Calculations on cubic BN (pressurized to 2 GPa) with HSE yield a calculated bandgap of 5.96 eV. Experimentally, BN (zincblende, F-43m) at ambient pressure has a band gap of 6.4 eV (300 K). With GGA-PBEsol, we obtain for RbO<sub>3</sub>Br (space group R3m) (biaxial ε<sub>∥</sub> = -0.5%, (0001) plane) an energy difference ΔE with respect to the unstrained lattice of 0.215 meV atom⁻¹ and a mean in-plane stress σ<sub>∥</sub> (positive = tensile) of -0.239 GPa. Calculations on AlAs with GGA-PBEsol yield a mean atomic volume of 22.9 Å³ per atom. Experimentally, it has a volume of 22.67 Å³/atom (diffraction). Calculations on MoWC<sub>2</sub> (space group P-3m1) with PET-OMat-S (machine-learned potential) yield a heat of formation of 0.01 eV per atom. With GGA-PBEsol, we obtain for O3-NaRhO<sub>2</sub> an electron effective mass m* of 0.84 m_0. Calculations on antifluorite Li<sub>2</sub>Se (space group Fm-3m) (biaxial ε<sub>∥</sub> = +0.5%, (001) plane) with GGA-PBEsol yield a Poisson's ratio (Hill) of 0.191, a longitudinal sound velocity v<sub>l</sub> (polycrystalline) of 4.892 km s⁻¹, a transverse elastic wave velocity in the polycrystal of 3.023 km s⁻¹ and an elastic-constant Debye temperature T<sub>D</sub> of 381.2 K. Calculations on cubic Cs<sub>2</sub>AgSbCl<sub>6</sub> with r²SCAN yield a mean atomic volume of 30.6 Å³ per atom. Experimentally, it has a volume of 30.32 Å³/atom (213 K, diffraction). Calculations on ScInN<sub>2</sub> (space group I-42d) with GGA-PBEsol yield a mean atomic volume of 14.8 Å³ per atom. With PET-OMAD-S (machine-learned potential), we obtain for InB<sub>3</sub>N<sub>4</sub> (space group P-43m) a heat of formation of -0.34 eV per atom. With GGA-PBEsol, we obtain for α-Hf a density of electronic states g(E) within roughly 0.4 eV on either side of the Fermi level of 0.880 states/eV per atom, an arithmetic mean of the Voigt and Reuss shear moduli of 56.17 GPa, a Hill-averaged Young's modulus of 144.9 GPa, an elastic constant C<sub>11</sub> of 189.2 GPa, an elastic constant C<sub>12</sub> of 76.39 GPa and an elastic constant C<sub>13</sub> of 74.28 GPa. When it is measured, the shear modulus is 56 GPa (hcp), the Young's modulus is 138 GPa (hexagonal, 298 K), the C11 is 181.1 GPa (α, hcp, single crystal, 298 K, adiabatic), the C12 is 74.7 GPa (hcp, single crystal, 73 K, contains 4.1 mass% Zr) and the C13 is 66.1 GPa (single crystal, 298 K). With GGA-PBEsol, we obtain for rocksalt ZrN (space group Fm-3m) ([110] axis strained uniaxially by +1%) an electrical resistivity at 300 K of 11.6 uOhm cm. In the lab, unstrained ZrN (Fm-3m) shows a resistivity of 14 μΩ cm (ceramic, 293 K, sintered body). With DFT-LDA, we obtain for ZnTe (space group F-43m) (at 3 GPa) a mean atomic volume of 25.5 Å³ per atom. Experimentally, ZnTe (F-43m) at ambient pressure has a volume of 28.22 Å³/atom (diffraction).